{"formula": "La2Pt4AlGeSi2", "sg": "P4mm", "case": "1 + 1 superlattice", "xc": "PBE", "volume [Å³/atom]": 19.1}
{"formula": "ordered Ba0.5Sr0.5Al4", "sg": "P4/mmm", "case": "1 + 1 superlattice", "xc": "AM05", "density of states within about 0.4 eV of the Fermi level [states/eV per atom]": 0.278}
{"formula": "WGeSi", "sg": "I4mm", "xc": "SevenNet-l3i5 (machine-learned potential)", "elastic constant C44 [GPa]": 108.8}
{"formula": "WMoSe2TeS", "sg": "P3m1", "case": "2 + 2 superlattice", "xc": "rev-vdW-DF2", "volume [Å³/atom]": 21.0}
{"formula": "ordered In0.5Ga0.5S", "case": "2D sheet, two layers, parallel, S over S", "xc": "PBE+D3(BJ)", "calculated band gap [eV]": 1.58}
{"formula": "orthorhombic palladium monogermanide", "xc": "optB88-vdW", "volume [Å³/atom]": 17.0, "lab value": "volume 15.75 Å³/atom (diffraction)"}
{"formula": "tungsten disulfide (WS2)", "case": "2D sheet, two layers, parallel, S over S", "xc": "PBE+D3(BJ)", "binding energy of the two layers [J/m²]": 0.355}
{"formula": "Hf4CN3", "sg": "C2/m", "xc": "PET-OMAD-S (machine-learned potential)", "volume [Å³/atom]": 11.6}